First-principles data

r2SCAN+rVV10 gives Ir4OS7 [#10] (remark: the magnetic order is undecided) a largest atom-resolved magnetic moment of 0.20 μ_B, a magnetisation μ_0M of 0.03 T, a magnitude of the spin polarisation P at the Fermi energy of 13 % and a lowest energy among non-FM spin configurations, referenced to FM of 0.1 meV per magnetic atom.
r2SCAN+rVV10 gives FeIn2SiSe6 [#18] (remark: the magnetic order is undecided) a largest atom-resolved magnetic moment of 3.33 μ_B, a magnetisation μ_0M of 0.00 T and a lowest energy among non-FM spin configurations, referenced to FM of -10 meV per magnetic atom.
r2SCAN+rVV10 gives Zn2CrS4 [R3m] a largest atom-resolved magnetic moment of 2.63 μ_B, a magnetisation μ_0M of 0.18 T, a magnitude of the spin polarisation P at the Fermi energy of 76 % and a lowest energy among non-FM spin configurations, referenced to FM of 9 meV per magnetic atom.
r2SCAN+U predicts that Fe4O5 [C2] has a largest atom-resolved magnetic moment of 3.77 μ_B, a magnetisation μ_0M of 0.00 T and a lowest energy among non-FM spin configurations, referenced to FM of -171 meV per magnetic atom.
DFT-r2SCAN gives NaFe3Zr2O9 [#165] a largest atom-resolved magnetic moment of 3.72 μ_B, a magnetisation μ_0M of 0.00 T and a lowest energy among non-FM spin configurations, referenced to FM of -243 meV per magnetic atom.
DFT-r2SCAN predicts that CrMn2SiC [#63] has a largest atom-resolved magnetic moment of 2.56 μ_B, a magnetisation μ_0M of 1.54 T, a magnitude of the spin polarisation P at the Fermi energy of 1 % and a lowest energy among non-FM spin configurations, referenced to FM of 9.6 meV per magnetic atom.
DFT-HSE06 gives SrMgFe4O8 [P-31m] a largest atom-resolved magnetic moment of 3.68 μ_B, a magnetisation μ_0M of 0.00 T and a lowest energy among non-FM spin configurations, referenced to FM of -321 meV per magnetic atom.
DFT-r2SCAN gives Mn3Pd [#123] (remark: the magnetic order is undecided) a largest atom-resolved magnetic moment of 3.97 μ_B, a magnetisation μ_0M of 0.30 T, a magnitude of the spin polarisation P at the Fermi energy of 7 % and a lowest energy among non-FM spin configurations, referenced to FM of -243 meV per magnetic atom.
DFT-r2SCAN gives YW4B [#11] (remark: the magnetic order is undecided) a largest atom-resolved magnetic moment of 0.16 μ_B, a magnetisation μ_0M of 0.02 T, a magnitude of the spin polarisation P at the Fermi energy of 14 % and a lowest energy among non-FM spin configurations, referenced to FM of 0.0 meV per magnetic atom.
DFT-r2SCAN gives BaTcO3 [#186] a largest atom-resolved magnetic moment of 1.45 μ_B and a magnetisation μ_0M of 0.00 T.
r2SCAN+rVV10 gives CuNiCoSnS4 [#7] a largest atom-resolved magnetic moment of 2.13 μ_B, a magnetisation μ_0M of 0.00 T and a lowest energy among non-FM spin configurations, referenced to FM of -26 meV per magnetic atom.
DFT-r2SCAN predicts that Ca7Ni13 [#187] (remark: the magnetic order is undecided) has a largest atom-resolved magnetic moment of 0.35 μ_B, a magnetisation μ_0M of 0.07 T, a magnitude of the spin polarisation P at the Fermi energy of 23 % and a lowest energy among non-FM spin configurations, referenced to FM of 0.0 meV per magnetic atom.
r2SCAN+U predicts that RhVOF4 [P-1] has a largest atom-resolved magnetic moment of 1.45 μ_B, a magnetisation μ_0M of 0.00 T, a magnitude of the spin polarisation P at the Fermi energy of 0.00 % and a lowest energy among non-FM spin configurations, referenced to FM of -9 meV per magnetic atom.
DFT-r2SCAN gives Ti2Ge [#194] a largest atom-resolved magnetic moment of 0.41 μ_B, a magnetisation μ_0M of 0.00 T, a magnitude of the spin polarisation P at the Fermi energy of 0.00 % and a lowest energy among non-FM spin configurations, referenced to FM of -7.2 meV per magnetic atom.
DFT-r2SCAN predicts that BaMg2Fe2Cu2P4 [#107] has a largest atom-resolved magnetic moment of 2.34 μ_B, a magnetisation μ_0M of 0.00 T, a magnitude of the spin polarisation P at the Fermi energy of 0.00 % and a lowest energy among non-FM spin configurations, referenced to FM of -109.9 meV per magnetic atom.
r2SCAN+rVV10 gives Cr2RuS5 [#9] (remark: the magnetic order is undecided) a largest atom-resolved magnetic moment of 3.09 μ_B, a magnetisation μ_0M of 0.54 T, a magnitude of the spin polarisation P at the Fermi energy of 100 % and a lowest energy among non-FM spin configurations, referenced to FM of 1 meV per magnetic atom.
r2SCAN+U predicts that Cr2Br3Cl3 [R32] has a largest atom-resolved magnetic moment of 2.86 μ_B, a magnetisation μ_0M of 0.37 T and a lowest energy among non-FM spin configurations, referenced to FM of 7 meV per magnetic atom.
r2SCAN+rVV10 gives TiGeNbTe4 [#6] a largest atom-resolved magnetic moment of 0.46 μ_B, a magnetisation μ_0M of 0.00 T, a magnitude of the spin polarisation P at the Fermi energy of 0.00 % and a lowest energy among non-FM spin configurations, referenced to FM of -12 meV per magnetic atom.
r2SCAN+rVV10 gives Cu2O2(SeO4) [#132] a largest atom-resolved magnetic moment of 0.74 μ_B, a magnetisation μ_0M of 0.22 T, a magnitude of the spin polarisation P at the Fermi energy of 100 % and a lowest energy among non-FM spin configurations, referenced to FM of 14 meV per magnetic atom.
DFT-r2SCAN gives NbFe2Au7 [#12] a largest atom-resolved magnetic moment of 3.25 μ_B, a magnetisation μ_0M of 0.00 T, a magnitude of the spin polarisation P at the Fermi energy of 0.00 % and a lowest energy among non-FM spin configurations, referenced to FM of -78 meV per magnetic atom.
DFT-r2SCAN predicts that Mn5SiB2 [#140] has a largest atom-resolved magnetic moment of 2.39 μ_B, a magnetisation μ_0M of 1.39 T, a magnitude of the spin polarisation P at the Fermi energy of 45 % and a lowest energy among non-FM spin configurations, referenced to FM of 56 meV per magnetic atom. As measured, it has a saturation moment per atom of 0.7664 μB (polycrystal, 5 K, SQUID magnetometry).
DFT-r2SCAN gives Mg6CoRu3 [R32] a largest atom-resolved magnetic moment of 1.80 μ_B, a magnetisation μ_0M of 0.00 T, a magnitude of the spin polarisation P at the Fermi energy of 0.00 % and a lowest energy among non-FM spin configurations, referenced to FM of -6 meV per magnetic atom.
r2SCAN+U+rVV10 gives Fe7Si3O10(OH)8 [#1] (remark: the magnetic order is undecided) a largest atom-resolved magnetic moment of 4.01 μ_B, a magnetisation μ_0M of 0.64 T and a lowest energy among non-FM spin configurations, referenced to FM of -26 meV per magnetic atom.
DFT-r2SCAN predicts that TiBe3O [#143] (remark: the magnetic order is undecided) has a largest atom-resolved magnetic moment of 0.91 μ_B, a magnetisation μ_0M of 0.29 T, a magnitude of the spin polarisation P at the Fermi energy of 27 % and a lowest energy among non-FM spin configurations, referenced to FM of 0.0 meV per magnetic atom.